First-principles data

compound & symmetry & system & functional & remark & result & measured \\
\hline
orthoferrite SmFeO3 & Pnma, No. 62 & - & HSEsol & 4f levels left out & computed smallest direct band-gap energy Eg,dir 3.51 eV & optical gap = 2.06 eV \\
ThSi2-type BaGe2 & - & - & r2SCAN & - & ΔHf -0.57 eV atom⁻¹ & - \\
Ba3ThSe7 & Imm2, No. 44 & - & B3LYP & - & computed smallest direct band-gap energy Eg,dir 2.26 eV & - \\
CeIn3 & Pm-3m & - & BEEF-vdW & - & V/N 27.1 Å^3/atom & volume = 25.80 Å³/atom (diffraction) \\
calcite-type VBO3 & - & - & r2SCAN+rVV10 & - & V/N 8.9 Å^3/atom & volume = 8.64 Å³/atom (diffraction) \\
Ba2YInSe5 & Cmc21, No. 36 & - & BEEF-vdW & - & cell parameter a 4.328 Å; b lattice parameter 19.238 Å; lattice parameter c 13.562 Å & a = 4.252, b = 18.74, c = 13.271 Å (153 K, diffraction, on the paper's own axes) \\
FeSO4 & Pnma & - & r2SCAN+rVV10 & - & site-resolved spin magnetic moment of Fe 3.38 μB & FeSO4 (CrVO4 type, Cmcm): ordered moment = 4.1 μB (for Fe) \\
bromellite (BeO) & - & - & PBEsol & - & ΔHf -2.81 eV atom⁻¹ & formation enthalpy = -610.9 kJ/mol (298 K) \\
tetragonal FeTe & - & - & HSE06+D3 & D3 may have made this false & site-resolved spin magnetic moment of Fe 3.30 μB & ordered moment = 2 μB (for Fe) \\
farringtonite Mg3(PO4)2 & P21/c, No. 14 & - & PET-OMat (a learned potential that was trained on PBE), at its own relaxed structure and not DFT's & - & ΔHf -2.63 eV atom⁻¹ & formation enthalpy = -3743.3 kJ/mol, or -2.9844 eV/atom (298 K) \\
Na3MoO4Cl & P4/nmm, No. 129 & - & r2SCANh & - & cell parameter a 7.440 Å; lattice parameter c 5.298 Å & a = 7.494, c = 5.341 Å (296 K, diffraction) \\
EuWO4 & I41/a, No. 88 & - & RPBE & - & V/N 15.5 Å^3/atom & - \\
HoMnO3 & P63cm & - & vdW-DF2 & - & cell parameter a 6.233 Å; lattice parameter c 11.685 Å & a = 6.142, c = 11.42 Å (hexagonal) \\
Na2In2GeS6 & Cc & on the r2SCAN+rVV10 structure & HSE06 with spin-orbit coupling & - & computed smallest direct band-gap energy Eg,dir 3.38 eV & band gap = 3.17 eV (powder, 298 K, UV-vis diffuse reflectance) \\
gamma-CuBr & F-43m, No. 216 & - & r2SCAN & - & cell parameter a 5.651 Å & a = 5.643 Å (sphalerite, shock-synthesized, metastable contracted cell) \\
Be2(BO3)(OH) & Pbca & - & PBE+D3 & - & static εr 4.9 & - \\
Na2Be4(B2O5)(BO3)2 & P1, No. 1 & - & PBEsol & - & V/N 9.7 Å^3/atom & - \\
ZnSc2S4 & Fd-3m, No. 227 & - & AM05 & - & V/N 20.2 Å^3/atom & - \\
K2Ca(CO3)2 & R-3m, No. 166 & - & revPBE+D3 & - & cell parameter a 5.439 Å; lattice parameter c 18.141 Å & a = 5.38, c = 18.12 Å (X-ray diffraction) \\
Na2O2 & P-62m, No. 189 & - & BEEF-vdW, with its ensemble's spread & - & ΔHf -1.12 eV atom⁻¹ & formation enthalpy = -510.9 kJ/mol (298 K) \\
AuBe5-type ZrNi5 & F-43m & - & vdW-DF3-opt2 & - & ΔHf -0.35 eV atom⁻¹ & formation enthalpy = -0.3625 eV/atom (powder, calorimetry) \\
defect chalcopyrite CdIn2Te4 & - & - & r2SCAN+D3 & - & ΔHf -0.48 eV atom⁻¹ & - \\
CdSc2S4 thiospinel & - & based on the r2SCAN crystal structure & CAM-B3LYP & - & computed band gap 4.68 eV & optical gap = 2.3 eV (spinel, optical absorption) \\
chalcopyrite ZnSnAs2 & I-42d & - & r2SCAN0 & - & V/N 25.0 Å^3/atom & volume = 25.04 Å³/atom (diffraction) \\